At the r2SCAN meta-GGA level, In₂GeS in Pmn2₁ (P = 1.5 GPa) shows a cell parameter a of 4.382 Å, a unit-cell edge length b of 8.524 Å, a length of lattice vector c of 5.810 Å, a theoretical density of 5.116 g/cm3, a mean nearest-neighbor separation of 2.574 Å and a shortest S–neighbor distance in the first coordination shell of 2.597 Å. At the DFT (PBEsol) level, Co2NiAl in Fm-3m (-0.8% uniaxial strain along [111]) shows a cell parameter a of 5.574 Å, a theoretical density of 7.806 g/cm3, a mean nearest-neighbor separation of 2.399 Å, a shortest Co–neighbor distance in the first coordination shell of 2.398 Å, a maximum first-shell bond length around cobalt of 2.419 Å and a mean transverse normal strain of 0.138 %. At the r2SCAN meta-GGA level, ZrVN₂ in P3m1 (+2% (0001) biaxial strain) shows a cell parameter a of 3.192 Å, a length of lattice vector c of 14.48 Å, a theoretical density of 6.635 g/cm3, a mean nearest-neighbor separation of 2.178 Å, a shortest Zr–neighbor distance in the first coordination shell of 2.228 Å and a maximum first-shell bond length around zirconium of 2.290 Å. At the r2SCAN meta-GGA level, HfWO₅ in Pm shows a cell parameter a of 3.877 Å, a unit-cell edge length b of 3.794 Å, a length of lattice vector c of 6.543 Å, a theoretical density of 7.715 g/cm3 and a mean nearest-neighbor separation of 1.893 Å. According to DFT (PBEsol), TeSe3O in P1 (+1.5% uniaxial strain along [010]) has a cell parameter a of 4.048 Å, a unit-cell edge length b of 6.334 Å, a length of lattice vector c of 9.731 Å, a theoretical density of 5.233 g/cm3, a mean nearest-neighbor separation of 2.246 Å and a shortest O–neighbor distance in the first coordination shell of 1.992 Å. At the HSE06 hybrid DFT level, RbKCu₂C₄ in P4̄m2 (P = 4 GPa) shows a cell parameter a of 4.885 Å, a length of lattice vector c of 6.837 Å, a theoretical density of 3.050 g/cm3, a mean nearest-neighbor separation of 1.836 Å, a shortest Rb–neighbor distance in the first coordination shell of 3.127 Å and a maximum first-shell bond length around rubidium of 3.127 Å. According to r2SCAN meta-GGA, CdHgZnTe₃ in I4mm (P = 1 GPa) has a cell parameter a of 4.196 Å, a length of lattice vector c of 17.97 Å, a theoretical density of 7.993 g/cm3, a mean nearest-neighbor separation of 2.909 Å and an average Cd-site bond length (6 nearest neighbors) of 2.986 Å. According to HSE06 hybrid DFT, Ca4Sn2S3O5 in Pm (+0.5% biaxial strain in the (001) plane) has a cell parameter a of 6.690 Å, a unit-cell edge length b of 3.484 Å, a length of lattice vector c of 10.88 Å, a theoretical density of 3.877 g/cm3, a mean nearest-neighbor separation of 2.264 Å and a shortest Ca–neighbor distance in the first coordination shell of 2.254 Å. According to r²SCAN+rVV10, GeBi₂Te₄ in R3̄m (under uniaxial strain of -1.2% in the [112̄0] direction) has a cell parameter a of 4.326 Å, a length of lattice vector c of 42.27 Å, a theoretical density of 7.331 g/cm3, a mean nearest-neighbor separation of 3.017 Å, a shortest Bi–neighbor distance in the first coordination shell of 3.041 Å and a maximum first-shell bond length around bismuth of 3.257 Å. In experiments on unstrained GeBi2Te4 (hexagonal, R-3m), the density is 7.54 g/cm³ (experimental density). In experiments on unstrained GeBi2Te4 (trigonal, R-3m), a = 4.322 Å. According to r2SCAN meta-GGA, LaLuSbBi in R3m has a cell parameter a of 4.516 Å, a length of lattice vector c of 22.01 Å, a theoretical density of 8.258 g/cm3 and a mean nearest-neighbor separation of 3.141 Å. According to r2SCAN meta-GGA, Mn₄AuC₂As in P6̄m2 has a cell parameter a of 2.990 Å, a length of lattice vector c of 12.20 Å, a theoretical density of 9.071 g/cm3 and a mean nearest-neighbor separation of 2.169 Å. According to DFT (PBEsol), Li₂Ta₂SeTe₃ in P3m1 (P = 4 GPa) has a cell parameter a of 3.582 Å, a length of lattice vector c of 14.18 Å, a theoretical density of 8.826 g/cm3 and a mean nearest-neighbor separation of 2.692 Å. At the r2SCAN meta-GGA level, Ba5Hf4O13 in I4/mmm (+2% uniaxial strain along [001]) shows a cell parameter a of 4.146 Å, a length of lattice vector c of 39.20 Å, a theoretical density of 7.928 g/cm3, a mean nearest-neighbor separation of 2.261 Å, a shortest Hf–neighbor distance in the first coordination shell of 2.073 Å and a maximum first-shell bond length around hafnium of 2.142 Å. According to r2SCAN meta-GGA, sodium octafluorotantalate in C2/c (P = 6 GPa) has a cell parameter a of 11.09 Å, a unit-cell edge length b of 5.148 Å, a length of lattice vector c of 10.62 Å, a theoretical density of 5.042 g/cm3, a mean nearest-neighbor separation of 2.041 Å and a shortest Ta–neighbor distance in the first coordination shell of 1.974 Å. As measured, Na3TaF8 (C2/c) has a = 11.52, b = 5.38, c = 11.21 Å (X-ray diffraction, on the paper's own axes). At the r2SCAN meta-GGA level, Co₂BiSbO₆ in R3̄ (ferromagnetic) shows a cell parameter a of 5.280 Å, a length of lattice vector c of 16.28 Å, a theoretical density of 6.900 g/cm3 and a mean nearest-neighbor separation of 2.045 Å. At the r2SCAN meta-GGA level, Ti₂CoPd₂Si₄ in P3̄m1 (under uniaxial strain of +1.6% in the [112̄0] direction) shows a cell parameter a of 4.024 Å, a length of lattice vector c of 9.831 Å, a theoretical density of 5.720 g/cm3, a mean nearest-neighbor separation of 2.409 Å, a shortest Ti–neighbor distance in the first coordination shell of 2.337 Å and a maximum first-shell bond length around titanium of 2.528 Å. According to HSE06 hybrid DFT, Ge4RuP4 in P1 (-1.5% uniaxial strain along [100]) has a cell parameter a of 4.988 Å, a unit-cell edge length b of 5.768 Å, a length of lattice vector c of 6.336 Å, a theoretical density of 5.333 g/cm3, a mean nearest-neighbor separation of 2.330 Å and a shortest P–neighbor distance in the first coordination shell of 2.290 Å. According to r2SCAN meta-GGA, YScCu2O2Se2 in P4mm has a cell parameter a of 3.781 Å, a length of lattice vector c of 8.741 Å, a theoretical density of 5.992 g/cm3 and a mean nearest-neighbor separation of 2.315 Å. At the HSE06 hybrid DFT level, GaAlSe₂ in I4/mcm (+1.5% (001) biaxial strain) shows a cell parameter a of 7.932 Å, a length of lattice vector c of 6.179 Å, a theoretical density of 4.351 g/cm3, a mean nearest-neighbor separation of 2.575 Å, a shortest Al–neighbor distance in the first coordination shell of 2.403 Å and a maximum first-shell bond length around aluminum of 2.403 Å. According to DFT (PBEsol), VSnO2 in R-3m has a cell parameter a of 3.034 Å, a length of lattice vector c of 20.04 Å, a theoretical density of 6.285 g/cm3 and a mean nearest-neighbor separation of 2.098 Å. According to r2SCAN meta-GGA, MgCu₂SiS₂TeSe in Cm (Cm chemical order, 67% hetero-pairs) has a cell parameter a of 8.006 Å, a unit-cell edge length b of 7.960 Å, a length of lattice vector c of 6.636 Å, a theoretical density of 4.367 g/cm3 and a mean nearest-neighbor separation of 2.299 Å. According to DFT (PBEsol), RaIrPtO₆ in P312 has a cell parameter a of 5.317 Å, a length of lattice vector c of 5.705 Å, a theoretical density of 8.432 g/cm3 and a mean nearest-neighbor separation of 2.044 Å. According to r2SCAN meta-GGA, Mg3Y2Co2 in C2/m (+1.5% biaxial strain in the (010) plane) has a cell parameter a of 10.23 Å, a unit-cell edge length b of 4.103 Å, a length of lattice vector c of 7.025 Å, a theoretical density of 4.204 g/cm3, a mean nearest-neighbor separation of 2.618 Å and a shortest Y–neighbor distance in the first coordination shell of 2.876 Å. At the HSE06 hybrid DFT level, WSe3O12 in C2 (+2% uniaxial strain along [001]) shows a cell parameter a of 9.605 Å, a unit-cell edge length b of 7.856 Å, a length of lattice vector c of 4.661 Å, a theoretical density of 6.600 g/cm3, a mean nearest-neighbor separation of 1.788 Å and a shortest O–neighbor distance in the first coordination shell of 1.724 Å. At the r²SCAN+D3(BJ) level, C₃F₆ in P1̄ (P = 2 GPa) shows a cell parameter a of 5.645 Å, a unit-cell edge length b of 5.946 Å, a length of lattice vector c of 6.153 Å, a theoretical density of 2.531 g/cm3, a mean nearest-neighbor separation of 1.325 Å and a shortest F–neighbor distance in the first coordination shell of 1.301 Å. According to HSE06 hybrid DFT, orthorhombic calcium zirconium oxide has a cell parameter a of 5.763 Å, a unit-cell edge length b of 8.013 Å, a length of lattice vector c of 5.582 Å, a theoretical density of 4.620 g/cm3, a mean nearest-neighbor separation of 2.142 Å and a shortest Zr–neighbor distance in the first coordination shell of 2.090 Å. When CaZrO3 (Pnma) is measured, a = 4.02 Å (perovskite, pseudocubic cell, on the paper's own axes) and the density is 4.621 g/cm³ (perovskite type, X-ray cell volume). At the r2SCAN meta-GGA level, CaIn₂Sb in P4/mmm (P = 4.5 GPa) shows a cell parameter a of 4.462 Å, a length of lattice vector c of 4.938 Å, a theoretical density of 6.612 g/cm3, a mean nearest-neighbor separation of 3.155 Å, a shortest In–neighbor distance in the first coordination shell of 3.155 Å and a maximum first-shell bond length around indium of 3.328 Å. According to r2SCAN meta-GGA, Ta5Al in Cmmm (+1.5% uniaxial strain along [010]) has a cell parameter a of 4.508 Å, a unit-cell edge length b of 13.83 Å, a length of lattice vector c of 3.420 Å, a theoretical density of 14.51 g/cm3, a mean nearest-neighbor separation of 2.819 Å and a shortest Ta–neighbor distance in the first coordination shell of 2.807 Å. At the r2SCAN meta-GGA level, Hf5TaAg2 in P-4m2 shows a cell parameter a of 5.433 Å, a length of lattice vector c of 5.401 Å, a theoretical density of 13.43 g/cm3, a mean nearest-neighbor separation of 2.772 Å, a shortest Ta–neighbor distance in the first coordination shell of 2.701 Å and a maximum first-shell bond length around tantalum of 3.305 Å. According to DFT (PBEsol), TiAl3-type VPt₃ (-1.2% (001) biaxial strain) has a cell parameter a of 3.793 Å, a length of lattice vector c of 7.918 Å, a theoretical density of 18.55 g/cm3, a mean nearest-neighbor separation of 2.682 Å, a shortest Pt–neighbor distance in the first coordination shell of 2.682 Å and a maximum first-shell bond length around platinum of 2.741 Å. In the lab, unstrained VPt3 (I4/mmm) shows a = 3.846, c = 7.796 Å. At the HSE06 hybrid DFT level, Zn₇S₅SeTe in R3m (under uniaxial strain of +1.5% in the [0001] direction) shows a cell parameter a of 3.922 Å, a length of lattice vector c of 68.72 Å, a theoretical density of 4.487 g/cm3, a mean nearest-neighbor separation of 2.390 Å, a shortest S–neighbor distance in the first coordination shell of 2.349 Å and a maximum first-shell bond length around sulfur of 2.390 Å. At the r²SCAN+rVV10 level, Ge₃Te₄ in R3̄m (P = 3 GPa) shows a cell parameter a of 3.939 Å, a length of lattice vector c of 40.16 Å, a theoretical density of 6.722 g/cm3, a mean nearest-neighbor separation of 2.791 Å, a shortest Ge–neighbor distance in the first coordination shell of 2.749 Å and a maximum first-shell bond length around germanium of 3.004 Å.